Computed values

compound  symmetry  system  observed  theory  remark  result
AgLi<sub>3</sub>Se<sub>8</sub>Y<sub>4</sub>  P-3m1, No. 164  -  -  DFT-LDA  -  directionally averaged hole effective mass (harmonic mean) 0.328 m₀
Co8Li3ZnGe4  I4/mmm  -  -  GAM  -  electronic DOS in a window of about ±0.4 eV centered on the Fermi energy 0.765 states/eV per atom
Cs<sub>2</sub>F<sub>6</sub>InRb  Fm-3m, No. 225  -  -  mBJ  -  theoretical bandgap energy 8.40 eV
ZrFe2Ge  Fm-3m  -  -  SevenNet-0 (machine-learned potential)  -  ΔH<sub>f</sub> -0.35 eV per atom
TaMoCo8Al2  P3m1  -  -  SevenNet-l3i5 (machine-learned potential)  -  arithmetic mean of the Voigt and Reuss shear moduli 58.73 GPa; Young's modulus (Voigt–Reuss–Hill average) 160.6 GPa; single-crystal elastic constant C11 309.4 GPa; single-crystal elastic constant C12 154.9 GPa; single-crystal elastic constant C13 146.7 GPa; single-crystal elastic constant C33 303.8 GPa
InAlP2  P3m1  -  -  DFT-LDA  -  ΔH<sub>f</sub> -0.40 eV per atom
Al<sub>3</sub>Cu<sub>3</sub>Ru  R3m, No. 160  +1% strain applied along the [11-20] axis  -  r2SCAN meta-GGA  -  electronic DOS in a window of about ±0.2 eV centered on the Fermi energy 0.521 states/eV per atom; energy relative to the unstrained structure 0.271 meV atom⁻¹; uniaxial stress σ (positive in tension) 0.827 GPa
Ir<sub>3</sub>W  Pm-3m, No. 221  -  -  HSE06 hybrid DFT  -  electronic DOS in a window of about ±0.2 eV centered on the Fermi energy 0.525 states/eV per atom; ⟨v<sub>F</sub>⟩ 5.512 10⁵ m/s
Ga<sub>3</sub>SiV<sub>2</sub>  Fdd2, No. 43  -  -  DFT (PBEsol)  -  ΔH<sub>f</sub> -0.13 eV per atom
Ti2SiWC4  P3m1  -  -  MACE-MPA-0 (machine-learned potential)  -  softest optical mode frequency at q = 0 (negative if unstable) 76.13 cm⁻¹
Yb2AgAuIn4  Amm2  -3% uniaxial strain along [010]  -  DFT (PBEsol)  doubtful: the average over energy may be far from the value at the Fermi level itself, and can even change the other way  electronic DOS in a window of about ±0.2 eV centered on the Fermi energy 1.990 states/eV per atom
Cd<sub>5</sub>Hg<sub>2</sub>S<sub>7</sub>  I-4m2, No. 119  -  -  HSE06 hybrid DFT  -  ΔH<sub>f</sub> -0.63 eV per atom
Ba<sub>3</sub>O<sub>8</sub>Rh<sub>2</sub>Sr  P-3m1, No. 164  -  -  DFT (PBEsol)  -  V/N 16.7 Å³/atom
manganese monoselenide  P-3m1, No. 164  under biaxial strain of +2% in the (0001) plane, other dimensions fixed  -  LDA (VWN)  -  net magnetic moment μ 0.00 μB/atom
C36H30Te6  P-1  -  -  DFT (PBEsol)  -  theoretical minimum vertical band gap 1.037 eV
SnPbAs2  R3m  +2.4% shear strain between [11-20] and [1-100]  -  r²SCAN+rVV10  -  theoretical bandgap energy 0.00 eV
As<sub>2</sub>PtSr  Cmcm, No. 63  -  -  PET-OMat-S (machine-learned potential)  -  arithmetic mean of the Voigt and Reuss shear moduli 32.69 GPa; Young's modulus (Voigt–Reuss–Hill average) 86.21 GPa; Poisson's ratio (Voigt–Reuss–Hill average) 0.319; v<sub>L</sub> (polycrystal) 3.922 km s⁻¹; v<sub>t</sub> (polycrystal) 2.024 km s⁻¹; θ<sub>D</sub>^el 239.0 K
BMn<sub>2</sub>Pd  Cmcm, No. 63  -  -  PET-OMat-S (machine-learned potential)  not the ground state  softest optical mode frequency at q = 0 (negative if unstable) 118.3 cm⁻¹
AgCu<sub>3</sub>Sr<sub>4</sub>  Pmm2, No. 25  +1% [100] uniaxial strain, lateral dimensions fixed  -  vdW-DF  -  electronic DOS in a window of about ±0.2 eV centered on the Fermi energy 0.547 states/eV per atom
B1 scandium monoselenide  -  (111) biaxial strain, ε = -4.5%  -  SevenNet-0 (machine-learned potential)  -  energy relative to the unstrained structure 19.70 meV atom⁻¹; average of the two in-plane principal stresses (tension taken as positive) -3.585 GPa
Cs<sub>2</sub>F<sub>6</sub>Pb  Fm-3m, No. 225  -  -  DFT (PBEsol)  -  bulk modulus B<sub>0</sub> 13 GPa
Cu<sub>2</sub>GaRhSc<sub>4</sub>  R-3m, No. 166  -  -  PET-OMat-S (machine-learned potential)  -  V/N 17.6 Å³/atom
O<sub>6</sub>RuSr<sub>3</sub>  C2/m, No. 12  -1.5% [100] uniaxial strain, lateral dimensions fixed  -  HSE06 hybrid DFT  -  net magnetic moment μ 0.20 μB/atom
α-CdO<sub>4</sub>U  -  (0001) biaxial strain, ε = +1.5%  unstrained CdO4U (Cmmm): volume 14.09 Å³/atom (diffraction)  MACE-MPA-0+D3(BJ) (machine-learned potential)  -  V/N 12.9 Å³/atom